HSE06 run on rhombohedral CsSrCaO6I [R3] finished: computed energy gap = 4.49 eV
TASK run on CdZnGeSe4 [I-4], -4.5% biaxial strain in the (001) plane finished: computed energy gap = 1.92 eV
HSE06 run on tetragonal iron nickel boride Fe2NiB [I-4], +1.5% uniaxial deformation along [100] finished: computed energy gap = 0.00 eV
HSE06 run on KC2N2I [C2/m], +2% uniaxial strain along [010], other dimensions held finished: computed energy gap = 5.95 eV
WC run on tetragonal Sc2ZrIn intermetallic [P4/mmm] finished: computed energy gap = 0.00 eV
HSE06 run on monoclinic platinum silicide [C2/m] finished: computed energy gap = 0.00 eV [lab value: PtSi (B31, Pnma): band gap 0 eV (a metal, no gap)]
mTASK run on monoclinic calcium molybdenum oxide Ca2MoO5 [C2], (001)-plane biaxial strain: -1.5% finished: computed energy gap = 4.04 eV
HSE06 run on hexagonal Cu2Ag intermetallic [P6_3/mmc] finished: computed energy gap = 0.00 eV
GW (G0W0@PBE) run on rhombohedral lithium hydroxide [R3m] finished: computed energy gap = 7.82 eV
r²SCAN+rVV10 run on monoclinic zirconium titanium oxide ZrTi3O8 [Pm], -2.4% uniaxial deformation along [010] finished: computed energy gap = 3.09 eV
M06-SX run on zircon-type scandium vanadate finished: computed energy gap = 4.88 eV [lab value: optical gap 3.49 eV (77 K, lowest band of the luminescence excitation spectrum)]
HSE06 run on monoclinic silver gold antimonide Ag2AuSb4 [C2/m], (001)-plane biaxial strain: +1% finished: computed energy gap = 0.00 eV
SG4 run on tetragonal copper indium germanide Cu9In2Ge [I4/mmm], I4/mmm ordering, 56% unlike pairs finished: computed energy gap = 0.00 eV
LDA run on orthorhombic carbon diselenide [Pnma] finished: computed energy gap = 1.93 eV
PBEsol run on rhombohedral magnesium cadmium selenide Mg3Cd4Se7 [R3m], using the Mg3Zn4Se7 cell parameters finished: computed energy gap = 1.11 eV
LC-ωPBE run on Zn4AlGaO7 [P63/mmc], +3% biaxial strain in the (0001) plane, other dimensions held finished: computed energy gap = 8.54 eV
r2SCAN run on orthorhombic barium strontium tin oxide BaSrSnO4 [Cmcm] finished: computed energy gap = 3.45 eV
optB86b-vdW run on tetragonal yttrium cobalt phosphide Y2Co5P2 [P4/mmm], (001)-plane biaxial strain: -3% finished: computed energy gap = 0.00 eV
HSE06+D3(BJ) run on NbMo2Se4Te2 [P-6m2] finished: computed energy gap = 0.00 eV
AM05 run on tetragonal cesium rubidium tin iodide CsRbSnI6 [P4/nmm] finished: computed energy gap = 0.00 eV
GW (G0W0@r²SCAN) run on hexagonal GaBN2 [P-6m2], 3 GPa finished: computed energy gap = 2.44 eV
r²SCAN+D3(BJ) run on Hf2Sn2S7Se [P3m1] finished: computed energy gap = 1.05 eV
HSE06 run on trigonal In5AlN4As2 [P3m1] finished: computed energy gap = 0.00 eV
ωB97X run on Zn5CdSnO8 [Immm] finished: computed energy gap = 6.96 eV